First-principles data

Q: What does GGA-PBE give for Cd2Bi2O7 in Fd-3m (on the lattice of Cd2Sb2O7)?
A: The calculated band gap is 0.0 eV.

Q: What does LDA give for PbNi2O3 in Cmmm (on the lattice of PbPd2O3)?
A: The calculated band gap is 0.0 eV.

Task: estimate the HSE result for a sheet of WZrS4 (on the lattice of WMoS4).
Answer: calculated band gap 0.0 eV

Task: estimate the HSE06@PBE result for ordered Mg0.5Zn0.5O in P3m1 (P3m1 order with 17% unlike pairs).
Answer: calculated band gap 3.2 eV
Measurements on Mg0.5Zn0.5O (alloy) find a band gap of 4.5 eV (film, metastable solid solution).

Task: estimate the GGA-PBE result for CdZnSnO4 in Pmma.
Answer: calculated band gap 0.4 eV

Task: estimate the GGA-PBE result for KBi2TaO6 in P4mm.
Answer: calculated band gap 1.7 eV

Q: What does GGA-PBE give for Cs2TlBiCl6 in Fm-3m (on the lattice of Cs2TlBiBr6)?
A: The calculated band gap is 2.8 eV.

Q: What does LDA give for ordered Sn2.5Ge0.5C2 in P3m1?
A: The calculated band gap is 0.0 eV.

Task: estimate the r²SCAN result for Ti5NbN6 in P-3m1 (+0.75% uniaxial strain along [1-100]).
Answer: calculated band gap 0.0 eV

Q: What does GGA-PBEsol give for zirconium disilicide (ZrSi2) in Fm-3m?
A: The calculated band gap is 0.0 eV.
Experiment gives ZrSi2 (phase not stated) a band gap of 0 eV (metallic, no gap).

Task: estimate the LDA result for CdZn2S3 in P3m1 (+2.4% biaxial strain in the (0001) plane, other dimensions held).
Answer: calculated band gap 1.3 eV

Task: estimate the GW (G₀W₀@PBE) result for KMgAs in P4/nmm.
Answer: calculated band gap 1.6 eV

Task: estimate the GGA-PBE result for Al3NP2 in P3m1 (+3% biaxial strain in the (0001) plane, other dimensions held) (remark: doubtful: the gap is so narrow that the bands may be crossed or inverted).
Answer: calculated band gap 0.1 eV

Task: estimate the HSE03 result for Ca3MgO4 in P4/mmm.
Answer: calculated band gap 5.3 eV

Q: What does GW (G₀W₀@PBE) give for ScAlB2N4 in Pm (-3% uniaxial strain along [001])?
A: The calculated band gap is 3.3 eV.

Q: What does RPBE give for Al4NPAs2 in Cm (+1.5% biaxial strain in the (001) plane) (remark: doubtful: the gap is so narrow that the bands may be crossed or inverted)?
A: The calculated band gap is 0.1 eV.

Q: What does GFN1-xTB (tight binding) give for MoSSe in P-3m1 (remark: doubtful: it relaxed to a cell whose proportions differ from the given one's by over 8%)?
A: The calculated band gap is 0.5 eV.
Experiment gives MoSSe (P3m1) an optical gap of 1.68 eV (film, 1 layer, photoluminescence).

Task: estimate the LDA result for Sr2ZrHfO6 in Amm2 (at 6 GPa).
Answer: calculated band gap 3.5 eV

Q: What does GGA-PBE give for ordered Hf0.5Zr0.5O2 in Pc (-1% biaxial strain in the (100) plane)?
A: The calculated band gap is 4.0 eV.

Q: What does GGA-PBEsol give for KLiMn3O6 in C2 (at 4 GPa)?
A: The calculated band gap is 0.5 eV.

Q: What does PBE+SOC give for Cd3S2Se in P2/m (-1.6% biaxial strain in the (001) plane)?
A: The calculated band gap is 0.0 eV.

Task: estimate the GGA-PBEsol result for NiVAs2 in Pmn2_1 (+1.6% uniaxial strain along [100]).
Answer: calculated band gap 0.0 eV

Q: What does GW (G₀W₀@PBE) give for cubic cadmium sulfide in F-43m?
A: The calculated band gap is 2.1 eV.
In experiments on CdS (F-43m), the band gap is 2.4 eV (zincblende, 300 K, direct).

Task: estimate the GGA-PBE result for niobium phosphide (NbP) in I4_1md (-1.6% biaxial strain in the (100) plane).
Answer: calculated band gap 0.0 eV
Experiment gives unstrained NbP (non-centrosymmetric tetragonal, I41md) a band gap of 0 eV (metallic, no gap).

Q: What does HSE give for In2Ga2SSe3 in P3m1?
A: The calculated band gap is 1.4 eV.

Q: What does WC give for Cd4SnSe5 in I4/mmm?
A: The calculated band gap is 0.0 eV.

Q: What does HSE give for ordered SnS0.5Se1.5 in P3m1?
A: The calculated band gap is 1.2 eV.

Q: What does BLYP give for Co3Cu2 in P-3m1 (+1.2% uniaxial strain along [0001])?
A: The calculated band gap is 0.0 eV.

Q: What does GW (G₀W₀@PBE) give for CsInI2 in P-3m1?
A: The calculated band gap is 3.7 eV.

Task: estimate the TPSS result for Pt5Se4 in P2_1/c.
Answer: calculated band gap 0.0 eV

Q: What does GGA-PBEsol give for HfTiNbN3 in I4mm (+1% uniaxial strain along [110])?
A: The calculated band gap is 0.0 eV.

Q: What does GW (G₀W₀@PBE) give for rock-salt lead telluride (-1.2% uniaxial strain along [001])?
A: The calculated band gap is 1.0 eV.
In the lab, unstrained PbTe (Fm-3m) shows a band gap of 0.32 eV (298 K).